Simulation summary

crystal, space group, system, method, remark, result, experiment
In2KClBr2, "I4/mmm, No. 139", -, r2SCAN+rVV10, -, calculated widest gap in the density of states around EF 1.823 eV; calculated energy of the lowest unoccupied state relative to the highest occupied state 1.823 eV, -
NaCl-type GaN, -, "Bi at the Ga position, site fraction 1/27", r2SCAN+D3(BJ), -, calculated widest gap in the density of states around EF 1.414 eV; calculated energy of the lowest unoccupied state relative to the highest occupied state 1.414 eV, "undoped GaN (phase not stated): band gap 3.4 eV (direct, approximate)"
RbCuO2, C2/c, "Ba substituting for Rb, 1 in 8", DSH, doubtful, calculated widest gap in the density of states around EF 1.317 eV, -
zinc-blende BAs, -, -, OFR2, -, calculated widest gap in the density of states around EF 1.230 eV; calculated energy of the lowest unoccupied state relative to the highest occupied state 1.230 eV, "band gap 1.82 eV (cubic (zinc blende), single crystal, 300 K, UV-visible absorption)"
Cd2Mg2CsAs3, "Pmmm, No. 47", "Al at the Cd position, site fraction 1/8", DFT-r2SCAN, -, calculated widest gap in the density of states around EF 0.737 eV; calculated energy of the lowest unoccupied state relative to the highest occupied state 0.000 eV, -
Pb7S4Se3, P1, "Te substituting for Se (site 2 of 3), 1 in 6", DFT-HSE06, -, calculated widest gap in the density of states around EF 0.694 eV; calculated energy of the lowest unoccupied state relative to the highest occupied state 0.694 eV, -
ZrGeO4, "I41/a, No. 88", "Pt at the Zr position, site fraction 1/4", EV93, -, calculated widest gap in the density of states around EF 2.046 eV; calculated energy of the lowest unoccupied state relative to the highest occupied state 2.046 eV, -
Al3Ga3B2P8, "R3m, No. 160", -, SCAN+rVV10, -, calculated widest gap in the density of states around EF 1.002 eV; calculated energy of the lowest unoccupied state relative to the highest occupied state 1.002 eV, -
Al2GaYN4, "Pm, No. 6", "neutral N monovacancy (next to 1 Al, 2 Ga and 1 Y), simulation box of 32 atoms", DFT-HSE06, -, calculated widest gap in the density of states around EF 1.030 eV; calculated energy of the lowest unoccupied state relative to the highest occupied state 0.717 eV; total spin moment per cell 1 Bohr magnetons; maximum local spin moment 0.060 Bohr magnetons, -
Zn2Hg2OF6, "Fd-3m, No. 227", -, TASK, -, calculated widest gap in the density of states around EF 1.852 eV; calculated energy of the lowest unoccupied state relative to the highest occupied state 1.852 eV, -
monoclinic NbLaO4, -, "Pd at the Nb position, site fraction 1/4", DFT-r2SCAN, -, calculated widest gap in the density of states around EF 1.389 eV; calculated energy of the lowest unoccupied state relative to the highest occupied state 0.398 eV, "undoped NbLaO4 (monoclinic fergusonite, C2/c): band gap 4.35 eV (powder, UV-vis diffuse reflectance)"
zircon-type VScO4, "I41/amd, No. 141", "W at the Sc position, site fraction 1/6", DFT-HSE06, -, calculated widest gap in the density of states around EF 1.909 eV; calculated energy of the lowest unoccupied state relative to the highest occupied state 0.980 eV; total spin moment per cell 3 Bohr magnetons; maximum local spin moment 1.278 Bohr magnetons, "undoped VScO4 (I41/amd): optical gap 3.49 eV (77 K, lowest band of the luminescence excitation spectrum)"
SnZn4GeO8, "C2/m, No. 12", "neutral Zn monovacancy (6-fold site), simulation box of 28 atoms", DFT-HSE06, "doubtful: the moment doesn't fit the electron count, so bands are partly filled on this k-mesh", calculated widest gap in the density of states around EF 1.411 eV; calculated energy of the lowest unoccupied state relative to the highest occupied state 0.000 eV; total spin moment per cell 1.5 Bohr magnetons; maximum local spin moment 0.557 Bohr magnetons, -
TlBC4N4, "C2/c, No. 15", "neutral antisite N on the B sublattice, simulation box of 40 atoms", DFT-r2SCAN, -, calculated widest gap in the density of states around EF 2.659 eV; calculated energy of the lowest unoccupied state relative to the highest occupied state 2.659 eV, -
M'-TaYO4, -, "Mo at the Ta position, site fraction 1/4", DFT-HSE06, doubtful, calculated widest gap in the density of states around EF 2.074 eV, "TaYO4 (P2/c): optical gap 5.1 eV (at an unstated temperature, from absorption and luminescence, on a powder)"
TiLu2MgO6, "P21/c, No. 14", "Fe at the Ti position, site fraction 1/4", DFT-HSE06, doubtful, calculated widest gap in the density of states around EF 2.239 eV, -
Ba5Ta4O15, P-3m1, -, BLYP, -, calculated widest gap in the density of states around EF 3.239 eV; calculated energy of the lowest unoccupied state relative to the highest occupied state 3.239 eV, "band gap 4.5 eV (powder, diffuse reflectance)"
Ba2CoReO6, Fm-3m, -, r2SCAN0, not the ground state, calculated widest gap in the density of states around EF 0.822 eV; calculated energy of the lowest unoccupied state relative to the highest occupied state 0.822 eV; maximum local spin moment 2.365 Bohr magnetons, -
Tl3SCl, C2/m, "In substituting for Tl (next to 3 S), 1 in 18", DFT-HSE06, -, calculated widest gap in the density of states around EF 0.384 eV; calculated energy of the lowest unoccupied state relative to the highest occupied state 0.384 eV, -
TiSi3O8, P3, "neutral O vacancy (site 4 of 4), 36-atom cell", DD-RSH-CAM, -, calculated widest gap in the density of states around EF 8.603 eV; calculated energy of the lowest unoccupied state relative to the highest occupied state 8.603 eV, -
SnTi2HfS8, "P3m1, No. 156", "P at the S position (site 6 of 8), site fraction 1/24", HSE06+D3(BJ), -, calculated widest gap in the density of states around EF 0.486 eV; calculated energy of the lowest unoccupied state relative to the highest occupied state 0.000 eV, -
CdSiPAs, "I212121, No. 24", -, GLLB-SC, -, calculated widest gap in the density of states around EF 2.154 eV; calculated energy of the lowest unoccupied state relative to the highest occupied state 2.154 eV, -
Pb8S4SeTe3, "P-1, No. 2", -, HSEsol, -, calculated widest gap in the density of states around EF 0.891 eV; calculated energy of the lowest unoccupied state relative to the highest occupied state 0.891 eV, -
CuPdMgO4, "Imma, No. 74", "neutral Pd monovacancy, simulation box of 28 atoms", HISS, -, calculated widest gap in the density of states around EF 2.157 eV; calculated energy of the lowest unoccupied state relative to the highest occupied state 2.157 eV; total spin moment per cell 8 Bohr magnetons; maximum local spin moment 1.102 Bohr magnetons, -
Ga3InSe3S, -, 2D form, HISS, -, calculated widest gap in the density of states around EF 3.009 eV; calculated energy of the lowest unoccupied state relative to the highest occupied state 3.009 eV, -
ZnAg2I4, "Pmn21, No. 31", -, DFT-HSE06, -, calculated widest gap in the density of states around EF 3.246 eV; calculated energy of the lowest unoccupied state relative to the highest occupied state 3.246 eV, -
TiZr2HfSe8, "P3m1, No. 156", "Te at the Se position (site 7 of 8), site fraction 1/32", HSE06+D3(BJ), -, calculated widest gap in the density of states around EF 0.316 eV; calculated energy of the lowest unoccupied state relative to the highest occupied state 0.316 eV, -
ScCs2Cl5, "P4/mmm, No. 123", "Mg at the Sc position, site fraction 1/4", vdW-DF2, "doubtful: the moment doesn't fit the electron count, so bands are partly filled on this k-mesh", calculated widest gap in the density of states around EF 3.402 eV; calculated energy of the lowest unoccupied state relative to the highest occupied state 0.000 eV, -
SrIn2P2, R-3m, "As substituting for P, 1 in 14", DFT-HSE06, -, calculated widest gap in the density of states around EF 0.820 eV; calculated energy of the lowest unoccupied state relative to the highest occupied state 0.820 eV, -
EuRbS2O8, "C2/c, No. 15", "Br at the O position (site 2 of 4), site fraction 1/32", DFT-PBEsol, -, calculated widest gap in the density of states around EF 2.788 eV; calculated energy of the lowest unoccupied state relative to the highest occupied state 0.000 eV, -
ZrHf3S3Se5, "P1, No. 1", "Cl at the Se position (site 1 of 5), site fraction 1/10", rev-vdW-DF2, -, calculated widest gap in the density of states around EF 0.406 eV; calculated energy of the lowest unoccupied state relative to the highest occupied state 0.000 eV, -
VNi2PO7, "Cm, No. 8", "Pd at the Ni position, site fraction 1/6", DFT-PBEsol, "doubtful: a missing or small moment may come from starting with too little spin, or none", calculated widest gap in the density of states around EF 0.391 eV; calculated energy of the lowest unoccupied state relative to the highest occupied state 0.391 eV, -